Simulation summary

According to HSE06, AlBN₂ (P3m1, #156) (ε_biax = -1% in the (0001) plane) has a calculated energy gap of 5.5 eV.

At the PBEsol level, Ba₂LaTaO₆ (C2/m, #12) (at p = 5 GPa) shows a calculated energy gap of 3.6 eV.

According to LDA, PtCu (Pmmn) (on the lattice of PtPd) has a calculated energy gap of 0.0 eV.

At the revTPSS level, CaYB₄ (P6/mmm, #191) shows a calculated energy gap of 0.0 eV.

According to r2SCAN, ZnAlSbTe (R3m, #160) has a calculated energy gap of 1.6 eV.

According to TASK, CdO (Pm3̄n, #223) has a calculated energy gap of 1.6 eV. Experiment gives CdO (phase not stated) a band gap of 0.84 eV (indirect).

According to B3LYP, AgInGa₄TeS₃Se₄ (Cm, #8) has a calculated energy gap of 1.6 eV.

At the HSE06 level, Sc₄S (R3̄m, #166) (at p = 2 GPa) shows a calculated energy gap of 0.0 eV.

At the GW (G₀W₀@r2SCAN) level, CaInSI (R3m, #160) shows a calculated energy gap of 2.9 eV.

At the HSE06 level, LiVPd₂ (P4/mmm, #123) shows a calculated energy gap of 0.0 eV.

At the HSE06 level, ZnSiN₂ (I4̄2d, #122) (ε_biax = -1% in the (110) plane) shows a calculated energy gap of 4.5 eV.

At the HSE06 level, ordered Si₀.₅Ge₀.₅ (Pmma, #51) (ε_biax = +3% in the (010) plane) shows a calculated energy gap of 0.5 eV. Experimentally, Si0.5Ge0.5 (alloy, amorphous) has an optical gap of 1.43 eV (film, hydrogenated a-Si,Ge:H, about 50 at.% Ge, magnetron sputtered, Tauc plot).

According to HSE06, MgSc₂HfN₄ (P2/m, #10) (uniaxial [100] strain of +3%) has a calculated energy gap of 0.7 eV.

At the HISS level, TaPd₆In (P4/mmm, #123) shows a calculated energy gap of 0.0 eV.

According to LDA, TiTa₃ (C2/m, #12) has a calculated energy gap of 0.0 eV.

According to HSE06, Pb₃Si (Pmma, #51) has a calculated energy gap of 0.0 eV.

According to DD-RSH-CAM, B₃NP₂ (Imm2, #44) (uniaxial [001] strain of +3.6%) has a calculated energy gap of 1.6 eV.

According to LAK, ordered In₀.₇₅Ga₀.₂₅N (P4̄m2, #115) has a calculated energy gap of 0.4 eV.

According to LDA, In₃PAs₂ (I4̄m2, #119) has a calculated energy gap of 0.0 eV. Experimentally, In3PAs2 (alloy, F-43m) has a band gap of 0.7 eV (0 K, transmission edge and photoluminescence).

According to r2SCAN, TaNb₂C₃ (P6̄m2, #187) has a calculated energy gap of 0.0 eV.

According to HSE06, ordered Ga₀.₅Al₀.₅N (R3m, #160) (uniaxial [112̄0] strain of +1%) has a calculated energy gap of 3.9 eV.

At the PBEsol level, LiCuC₂ (P4/mmm, #123) shows a calculated energy gap of 0.0 eV.

At the TPSS level, KInSe2 (I-4m2) shows a calculated energy gap of 0.9 eV. Measurements on KInSe2 (C2/c) find an optical gap of 2.71 eV (at an unstated temperature, from a Tauc plot of absorption, on a film).

At the optB88-vdW level, In₂ZrF₆ (P3̄m1, #164) (ε_biax = -2.4% in the (0001) plane) shows a calculated energy gap of 3.7 eV.